rhombohedral AuCu3O2 (R-3m, #166) by SevenNet-l3i5 (machine-learned potential) (remark: without LO-TO splitting) → highest Γ-point phonon frequency 614 cm-1
rhombohedral Bi2FeAlO6 (R3, #146) by SevenNet-0 (machine-learned potential) (remark: not the ground state; without LO-TO splitting) → highest Γ-point phonon frequency 601 cm-1
cubic carbon (C) (Fd-3m, #227), -1% biaxial strain in the (001) plane by DFT-r2SCAN (remark: without LO-TO splitting) → highest Γ-point phonon frequency 1349 cm-1 [lab value: unstrained C (diamond, Fd-3m): highest zone-centre phonon 1332 cm⁻¹ (single crystal, Raman)]
cubic Laves phase CaPt2 by rev-vdW-DF2 (remark: without LO-TO splitting) → highest Γ-point phonon frequency 227 cm-1
half-Heusler YNiBi (F-43m), +3% biaxial strain in the (001) plane by PET-OMAD-S (machine-learned potential) (remark: without LO-TO splitting) → highest Γ-point phonon frequency 181 cm-1
Bi2Te3, sheet by DFT-PBE (remark: without LO-TO splitting) → highest Γ-point phonon frequency 141 cm-1
rhombohedral V4ZrN5 (R-3m, #166) by PET-OMat-S (machine-learned potential) (remark: without LO-TO splitting) → highest Γ-point phonon frequency 589 cm-1
tetragonal SrCaMoO4 (I4mm, #107) by MACE-MPA-0 (machine-learned potential) (remark: without LO-TO splitting) → highest Γ-point phonon frequency 631 cm-1
hexagonal diamond Si (P63/mmc), -1.2% uniaxial strain along [1-100] by CHGNet 0.3.0 (machine-learned potential) (remark: without LO-TO splitting) → highest Γ-point phonon frequency 402 cm-1 [lab value: unstrained Si (4-layer polytype, P63/mmc): highest zone-centre phonon 516 cm⁻¹ (powder, Raman at room temperature)]
rock-salt LiBr (Fm-3m) by DFT-PBEsol (remark: without LO-TO splitting) → highest Γ-point phonon frequency 180 cm-1 [lab value: LiBr (Fm-3m): highest zone-centre phonon 171 cm⁻¹ (film, 295 K, far-infrared transmission minimum)]
tetragonal SnSi2 (I-4m2, #119), +0.8% biaxial strain in the (110) plane by DFT-PBEsol (remark: without LO-TO splitting) → highest Γ-point phonon frequency 432 cm-1
tetragonal ordered Mg0.5Zn0.5O (P-4m2, #115), +1% biaxial strain in the (001) plane, other dimensions held by rigid-ion Morse (force field) (remark: without LO-TO splitting) → highest Γ-point phonon frequency 586 cm-1